Simulation summary

- Fe₄TiY (F4̄3m, No. 216): DFT (PBEsol) (remark: doubtful) density of states within about 0.2 eV of the Fermi level 0.805 states/eV per atom, spin polarisation near the Fermi level 15.35 %, largest spin moment on one atom 1.823 μB
- PbTiBa₂O₆ (P4/mmm, No. 123): DFT (PBE) shear modulus (Hill average) 77.94 GPa, Young's modulus (Hill average) 192.9 GPa, elastic constant C11 230.6 GPa, elastic constant C12 72.79 GPa, elastic constant C13 68.06 GPa, elastic constant C33 222.6 GPa
- FeO (Fm-3m): DFT (PBE) net magnetic moment 2.00 μB/atom
- ordered ZnS₀.₈Se₀.₂ (R3m, No. 160): PBE0+D3(BJ) computed smallest direct gap 3.256 eV
- Ta₂O₅ (I4/mmm, No. 139): HSE06 hybrid DFT computed smallest direct gap 3.135 eV; vs experiment: Ta2O5 (Amm2): band gap 4.0 eV (powder, diffuse reflectance)
- CoZnO2 (Cm), -2.25% biaxial strain in the (001) plane: PBE+U largest spin moment on one atom 2.516 μB
- Pb₆S₃SeTe₂ (C2/m, No. 12), (100) in-plane biaxial strain of +0.5%: DFT-LDA volume 27.5 Å³/atom
- ZnBe₃O₄ (Amm2, No. 38): DFT (PBEsol) mean electron effective mass 0.45 m_e
- 4H-Ge, shear strain of +3.6% between the [11̄00] and [112̄0] directions: DFT (PBE) mean distance to the nearest neighbour 2.482 Å, shortest distance from Ge to its first shell of neighbours 2.482 Å, longest distance from Ge to its first shell of neighbours 2.516 Å
- ordered ReSe₁.₂₅Te₀.₇₅ (P3m1, No. 156): PBE+D3(BJ) density of states within about 0.4 eV of the Fermi level 0.795 states/eV per atom, spin polarisation near the Fermi level 8.38 %, largest spin moment on one atom 0.396 μB
- Lu2Si2O7 (C2/m), +2.4% uniaxial strain along [100]: PBE0@PBE computed band gap 7.22 eV; vs experiment: unstrained Lu2Si2O7 (C2/m): optical gap 7.15 eV (10 K, exciton peak in synchrotron VUV luminescence excitation)
- Sn₂CuAu (P3̄m1, No. 164), uniaxially strained by +3% along [11̄00]: DFT (PBEsol) lattice constant a 4.307 Å, lattice constant c 5.214 Å, density 10.12 g/cm³, mean distance to the nearest neighbour 2.666 Å, shortest distance from Cu to its first shell of neighbours 2.607 Å, longest distance from Cu to its first shell of neighbours 2.749 Å; vs experiment: unstrained Sn2CuAu (P-3m1): a = 4.26, c = 5.269 Å (single crystal, X-ray diffraction)
- alpha-GaPO4 (P3121): HSEsol computed band gap 6.76 eV; vs experiment: band gap 7.1 eV
- MgO (R3̄m, No. 166): DFT (PBEsol) formation energy -2.73 eV/atom; vs experiment: MgO (periclase, Fm-3m): formation enthalpy -143.84 kcal/mol
- CuAu-type NiPt, under 4 GPa pressure: DFT (PBEsol) lowest optical phonon at the zone centre (negative if imaginary) 200.5 cm⁻¹
- Ni₅Fe₃ (Pmm2, No. 25): MACE-MPA-0 (machine-learned potential) volume 11.4 Å³/atom